DFT results

Q: What does r²SCAN give for alpha-BeI₂ in Ibam, #72?
A: The calculated VBM–CBM gap is 4.62 eV.

Q: What does r²SCAN+D3(BJ) give for C20H10N4O2 in P-1?
A: The atomic volume is 9.8 Å^3/atom.
In the lab, C20H10N4O2 (P-1) shows a volume of 10.30 Å³/atom (296 K, diffraction).

Q: What does PBEsol+SOC give for TaNiCo4 in F-43m?
A: The net magnetization is 0.63 μB/atom.

Task: estimate the GGA-PBEsol result for Pd₂CuGe in Fm3̄m, #225.
Answer: softest optical mode frequency at q = 0 (negative if unstable) 131.6 cm⁻¹

Task: estimate the SOGGA result for TaRh in Pmma.
Answer: atomic volume 15.3 Å^3/atom

Q: What does r²SCAN+D3(BJ) give for purple gold (AuAl₂)?
A: The electronic DOS in a window of about ±0.2 eV centered on the Fermi energy is 0.291 states/eV per atom and the average electron speed at the Fermi level is 11.34 10⁵ m/s.

Q: What does sX-LDA give for CaTaNO₂ in I4/mcm, #140?
A: The electron effective mass m* is 0.33 m_0.

Task: estimate the SevenNet-0 (machine-learned potential) result for FeIr₈ in I4/mmm, #139.
Answer: atomic volume 14.1 Å^3/atom

Q: What does r²SCAN+rVV10 give for TiCo₄Pt in F4̄3m, #216 (biaxial ε∥ = -1%, (111) plane) (remark: doubtful)?
A: The net magnetization is 1.07 μB/atom.

Q: What does rev-vdW-DF2 give for CoTeBr in P2₁/m, #11?
A: The modulus of rigidity (Hill average) is 19.88 GPa, the Young's modulus E in the Hill approximation is 50.26 GPa and the polycrystalline Poisson's ratio ν (Hill average) is 0.264.

Q: What does r²SCAN give for Nb₂Ir₂GaBi in I4̄2d, #122 (remark: doubtful)?
A: The hole conductivity effective mass (directional harmonic mean) is 0.533 m_0.

Q: What does HSE give for famatinite-type In₃GaAs₄ (+3% uniaxial deformation along [001])?
A: The calculated VBM–CBM gap is 0.41 eV.
Experimentally, unstrained In0.75Ga0.25As (alloy, F-43m) has a band gap of 0.57 eV (12 K, band-to-band photoluminescence peak).